DFT results

## tetragonal LaYAl₂O₆ (P4/mmm, No. 123)
SevenNet-l3i5 (machine-learned potential) results
average volume per atom: 11 Å^3/atom

## hexagonal SiC (P6₃mc, No. 186), started as P63mc (form 1)
GFN1-xTB (tight binding) results
average volume per atom: 11 Å^3/atom
expt.: SiC (51-layer polytype, R3m): volume = 10.34 Å³/atom (diffraction)

## orthorhombic Sn₂SeTe (Amm2, No. 38), +1.5% biaxial strain in the (001) plane
LDA results
average volume per atom: 29 Å^3/atom

## L12 Fe₃Ni
MACE-MPA-0 (machine-learned potential) results
average volume per atom: 12 Å^3/atom